Simulation summary

[DFT-r2SCAN] zinc(II) selenide (space group R3m, No. 160): ρ = 5.270 g/cc, average nearest-neighbour interatomic distance = 2.452 angstrom, lattice parameter along the a axis = 4.000 angstrom, lattice parameter c = 49.23 angstrom, average distance from the Se site to its 4 nearest neighbors = 2.454 angstrom; vs experiment: ZnSe (sphalerite, F-43m): density = 5.28 g/cm³
[DFT-PBEsol] PPtRu (space group F4̄3m, No. 216): elastic stiffness coefficient c44 = 60.28 GPa, ħω_p (directional average) = 6.882 eV, direction-averaged ρλ = 9.294 10⁻¹⁶ Ω m², Poisson's ratio from the Hill-averaged bulk and shear moduli = 0.329, speed of sound (longitudinal, polycrystalline) = 5.590 km/s, transverse sound velocity vt of the polycrystalline aggregate = 2.822 km/s
[TM] InPdSn (space group F4̄3m, No. 216): atomic volume = 21.7 Å³/atom
[DFT-HSE06] rock-salt zinc(II) oxide, under uniaxial strain of -1.5% in the [001] direction: calculated VBM–CBM gap = 2.48 eV; vs experiment: unstrained ZnO (P63mc): band gap = 3.37 eV (powder, 10 K, photoluminescence)
[r²SCAN+rVV10] Cl₂La₂O₃Pb₂S (space group Pm, No. 6) (remark: doubtful): hole conductivity effective mass (directional harmonic mean) = 3.531 m_0
[DFT-PBEsol] B1 tantalum monocarbide, under uniaxial strain of +3% in the [110] direction: atomic volume = 11.1 Å³/atom; vs experiment: unstrained TaC (Fm-3m): volume = 11.04 Å³/atom (diffraction)
[rVV10] S₅Sn₃Te (space group P31m, No. 157): atomic volume = 25.4 Å³/atom
[PET-OMAD-S (machine-learned potential)] InAlPAs (space group P3m1): VRH shear modulus G = 31.75 GPa, Hill Young's modulus EH = 81.84 GPa, elastic stiffness coefficient c11 = 109.1 GPa, elastic stiffness coefficient c12 = 47.51 GPa, elastic stiffness coefficient c13 = 34.68 GPa, elastic stiffness coefficient c33 = 130.0 GPa
[DFT-HSE06] La₃NOS₂ (space group C2/m, No. 12): calculated VBM–CBM gap = 2.93 eV
[DFT-HSE06] CsRbKBi (space group F-43m): calculated VBM–CBM gap = 0.90 eV
[BEEF-vdW] Rb2NiO2 (space group I4/mmm): maximum spin magnetic moment on a single atom = 1.205 μ_B
[MACE-MPA-0 (machine-learned potential)] BInNP (space group Pmc2₁, No. 26): VRH shear modulus G = 25.73 GPa, Hill Young's modulus EH = 70.41 GPa, Poisson's ratio from the Hill-averaged bulk and shear moduli = 0.368, speed of sound (longitudinal, polycrystalline) = 5.013 km/s, transverse sound velocity vt of the polycrystalline aggregate = 2.292 km/s, θD from the mean sound velocity = 315.7 K
[DFT-PBEsol] CrNb₅ (space group Cmmm, No. 65), P = 20 GPa: lowest zone-center optical phonon frequency (negative if imaginary) = 131.6 cm-1
[DFT-PBEsol] AlPtS₂ (space group R3̄m, No. 166): near-Fermi-level density of states (DOS, window half-width ≈ 0.2 eV) = 0.464 states/eV per atom, average band velocity magnitude at EF = 4.490 10⁵ m/s, VRH shear modulus G = 33.37 GPa, Hill Young's modulus EH = 90.31 GPa, elastic stiffness coefficient c11 = 103.7 GPa, elastic stiffness coefficient c12 = 71.41 GPa
[PET-MAD-S 1.6 (machine-learned potential)] Al₃As₅BGa (space group R3m, No. 160), +1.5% equibiaxial strain in (0001): lowest zone-center optical phonon frequency (negative if imaginary) = 50.03 cm-1
[DFT-r2SCAN] Hf₄P (space group Pm3̄m, No. 221): atomic volume = 22.5 Å³/atom